1. 3R-WS2, [1-100] axis strained uniaxially by -1.2%: rev-vdW-DF2 mean atomic volume 17.9 Å3/atom [expt.: unstrained WS2 (R3m): volume = 17.74 Å³/atom (diffraction)]
2. Ru3Ir (P-6m2): PBEsol mean atomic volume 13.5 Å3/atom